In the lab, AgGaSe2 (I-42d) shows a highest zone-centre phonon of 254.8 cm⁻¹ (Raman scattering). We ran HSE06 on chalcopyrite AgGaSe₂ [I4̄2d, no. 122] (remark: without LO-TO splitting) and found that its highest-frequency Γ mode without LO–TO splitting is 241 cm^-1. When Ge₂SiSn₃ [P3m1, no. 156] is calculated with GFN1-xTB (tight binding) (remark: without LO-TO splitting), the highest-frequency Γ mode without LO–TO splitting is 351 cm^-1. We ran AM05 on NTi₂ [P3̄m1, no. 164] (remark: without LO-TO splitting) and found that its highest-frequency Γ mode without LO–TO splitting is 594 cm^-1. When ZnSb2Se [R3m] (on the lattice of ZnSb2Te) is calculated with r²SCAN+D3(BJ) (remark: without LO-TO splitting), the highest-frequency Γ mode without LO–TO splitting is 198 cm^-1. When As₄Se₅ [P2₁/m, no. 11] is calculated with rVV10 (remark: without LO-TO splitting), the highest-frequency Γ mode without LO–TO splitting is 229 cm^-1. When Br₆HgKLa [P312, no. 149] (under 1 GPa pressure) is calculated with r2SCAN (remark: without LO-TO splitting), the highest-frequency Γ mode without LO–TO splitting is 167 cm^-1. When Cs4AuLiAs2 [C2/m] is calculated with PBEsol (remark: without LO-TO splitting), the highest-frequency Γ mode without LO–TO splitting is 444 cm^-1. We ran PBEsol on SiTi [Cmcm, no. 63] (remark: without LO-TO splitting) and found that its highest-frequency Γ mode without LO–TO splitting is 463 cm^-1. When AsSbSc₂ [R3̄m, no. 166] is calculated with PET-OMAD-S (machine-learned potential) (remark: without LO-TO splitting), the highest-frequency Γ mode without LO–TO splitting is 245 cm^-1. When BiCu₂In [Pmmn, no. 59] is calculated with r2SCAN (remark: without LO-TO splitting), the highest-frequency Γ mode without LO–TO splitting is 209 cm^-1. We ran PBEsol on AlInPSb [R3m, no. 160] ((0001) biaxial strain, ε = -2.4%) (remark: without LO-TO splitting) and found that its highest-frequency Γ mode without LO–TO splitting is 366 cm^-1. We ran r2SCAN on Mn₂Sb₂Sr [P3̄m1, no. 164] (remark: not the ground state; doubtful: it relaxed to a cell whose proportions differ from the given one's by over 8%; without LO-TO splitting) and found that its highest-frequency Γ mode without LO–TO splitting is 178 cm^-1.